With WC, we obtain for bismuth dioxide [I4_1/amd] (remark: doubtful: it includes the strain energy of another functional's geometry) a formation energy from the elements of -0.98 eV per atom. With GGA-PBEsol, we obtain for ZnAuCu [Imma] (remark: doubtful: it includes the strain energy of another functional's geometry) a formation energy from the elements of 0.06 eV per atom. With GGA-PBE, we obtain for Ir3Al [P-3m1] a volume per atom of 14.3 A^3/atom. Calculations on LaRu2Si2 [I4/mmm] with r²SCAN yield a lowest zone-centre optic mode frequency (negative when imaginary) of 120.3 cm^-1. Calculations on TiSnS4 [Imma] with GGA-PBE yield a d_max from S to its first coordination shell of 2.635 Å. With PET-OMat-S (machine-learned potential), we obtain for HfTi7Si8 [Cm] (-2.4% uniaxial strain along [010]) an E_strain of 5.068 meV atom⁻¹ and a uniaxial stress σ (positive in tension) of -4.404 GPa. With RPBE, we obtain for a two-dimensional (2D) nanosheet of Sn3SSe5 (remark: doubtful) an ionization energy of 5.93 eV. Calculations on Sr2Cu2SiGe [Pmm2] (+2% (001) biaxial strain, out-of-plane dimension fixed) with GGA-PBEsol yield an average nearest-neighbor distance ⟨dNN⟩ of 2.683 Å, a minimum first-shell distance around Sr of 3.286 Å and a d_max from Sr to its first coordination shell of 3.386 Å. Calculations on ScCu3Se3 [R-3] with GGA-PBEsol yield an average electron effective mass of 0.90 m_0. With WC, we obtain for zinc-blende tin carbide a VRH shear modulus G of 83.60 GPa, a Hill-averaged Young's modulus of 204.3 GPa, a stiffness matrix element C11 of 196.2 GPa, a stiffness matrix element C12 of 85.35 GPa and a stiffness matrix element C44 of 110.2 GPa. With GGA-PBE, we obtain for In2AlN3 [I-4m2] a crystal density of 5.883 g/cc, an average nearest-neighbor distance ⟨dNN⟩ of 2.056 Å, a cell parameter a of 3.402 Å, a c of 14.57 Å and an average N-site bond length (4 nearest neighbors) of 2.095 Å. Calculations on Zn4TeSSe2 [P3m1] (-1% biaxial strain parallel to (0001)) with Stillinger-Weber (force field) yield an E_strain of 2.582 meV atom⁻¹ and a ⟨σ∥⟩ (tension positive) of -1.787 GPa. Calculations on ordered Ga0.5Al0.5N [P3m1] (P3m1 chemical order, 12% hetero-pairs) with LDA (remark: doubtful: it includes the strain energy of another functional's geometry) yield a total energy with respect to the P3m1 configuration with 25% unlike-atom pairs of -0.760 meV atom⁻¹. Calculations on Ta3W2Ru5 [P2/m] (at 12 GPa) with GGA-PBE yield a volume per atom of 15.0 A^3/atom. With PET-OMat-S (machine-learned potential), we obtain for Hf3Ni4 [R-3] an incompressibility of 157 GPa. Calculations on Tb3Al [Pm-3m] (-2% uniaxial deformation along [111]) with rSCAN yield a net magnetic moment μ of 4.94 μ_B/atom. Calculations on four-layer hexagonal barium ruthenate (+3% biaxial strain parallel to (0001)) with GGA-PBEsol (remark: doubtful) yield an electronic density of states near the Fermi level (within about 0.4 eV) of 0.631 states/eV per atom. Calculations on Hf2ZrS6 [R-3] (+2% biaxial strain in the (0001) plane, other dimensions held) with PBE+D3(BJ) yield a lowest zone-centre optic mode frequency (negative when imaginary) of 54.96 cm^-1. With RPBE+D3, we obtain for ordered KCl0.75Br0.25 [R-3m] a calculated energy gap of 5.05 eV. With r2SCAN+D3(BJ), we obtain for calcium carbonate [Pnma] (-1.6% biaxial strain parallel to (001)) a hole effective mass mh* harmonically averaged over directions of 2.730 m_0. With GGA-PBEsol, we obtain for NaLi2F3 [Immm] a volume per atom of 9.6 A^3/atom. Calculations on WMo2VS8 [Pmm2] with GFN1-xTB (tight binding) (remark: doubtful: it relaxed to a cell whose proportions differ from the given one's by over 8%) yield a lowest zone-centre optic mode frequency (negative when imaginary) of 18.00 cm^-1. Calculations on SnSi2O6 [C222] with GGA-PBEsol yield a crystal density of 3.073 g/cc, an average nearest-neighbor distance ⟨dNN⟩ of 1.654 Å, a cell parameter a of 5.217 Å, a c of 5.874 Å and an average Sn-site bond length (4 nearest neighbors) of 1.928 Å. Calculations on zinc-blende aluminum nitride with PBEsol+D3 yield a volume per atom of 10.4 A^3/atom. In the lab, AlN (P63mc) shows a volume of 10.43 Å³/atom (diffraction).